tetragonal LuO4Sb (space group #88)
functional: vdW-DF2
average volume per atom: 13.2 Å³/atom

rhombohedral Pt2Cu3 intermetallic (space group #166)
functional: LDA
heat of formation: -0.11 eV per atom

tetragonal CdMgP4Si2 (space group #82)
functional: PET-MAD-S 1.6 (machine-learned potential)
K0: 76 GPa

orthorhombic IrPtCu2Al4 intermetallic (space group #35)
functional: r2SCAN
heat of formation: -0.67 eV per atom

tetragonal WIrCu intermetallic (space group #129)
functional: PET-OMat-S (machine-learned potential)
remark: without LO-TO splitting
highest optical phonon frequency at Γ: 228 cm⁻¹

orthorhombic Ta2TiC3 (tantalum titanium carbide) (space group #71)
functional: r2SCAN
density of electronic states g(E) within roughly 0.2 eV on either side of the Fermi level: 0.291 states/eV per atom
unscreened plasma energy averaged over polarisation directions: 6.773 eV
ρ × λ (directional average): 8.813 10⁻¹⁶ Ω m²

MgGeP2O8 (space group C2/m)
functional: SevenNet-0+D3(BJ) (machine-learned potential)
heat of formation: -2.28 eV per atom

rhombohedral NbS2 (niobium(IV) sulfide) (space group #166), biaxial ε∥ = -1.5%, (0001) plane
functional: TASK
density of electronic states g(E) within roughly 0.2 eV on either side of the Fermi level: 0.533 states/eV per atom
mean carrier speed at the Fermi energy: 4.876 10⁵ m/s

orthorhombic PbS2 (lead disulfide) (space group #58)
functional: HSE06
ρ: 5.299 g/cm³
average nearest-neighbour interatomic distance: 2.373 Å
a-axis length: 5.418 Å
lattice constant b: 7.021 Å
lattice constant c: 4.470 Å
average distance from the S site to its first coordination shell: 2.070 Å

monoclinic Sc5AlN6 (scandium aluminum nitride) (space group #10)
functional: r2SCAN
hole eff. mass (directional harmonic avg.): 0.375 m_e

monoclinic BiO8SbV2 (space group #3)
functional: HSE06
remark: without LO-TO splitting
highest optical phonon frequency at Γ: 942 cm⁻¹

tetragonal ScTaP (scandium tantalum phosphide) (space group #129)
functional: HSEsol+SOC
calculated band gap Eg: 0.00 eV

monoclinic barium bismuth oxide (space group #12)
functional: MACE-MPA-0 (machine-learned potential)
remark: without LO-TO splitting
highest optical phonon frequency at Γ: 446 cm⁻¹
experiment: highest zone-centre phonon = 570 cm⁻¹ (monoclinic distorted perovskite, Raman scattering)

Ag2ZnSiS2Te2 (space group C2)
functional: vdW-DF-C09
average volume per atom: 24.0 Å³/atom

Al4SbAsBi2 (space group I-4)
functional: WC
heat of formation: -0.10 eV per atom

trigonal C6Nb2Si3Ta (space group #156)
functional: LDA (VWN)
density of electronic states g(E) within roughly 0.4 eV on either side of the Fermi level: 0.327 states/eV per atom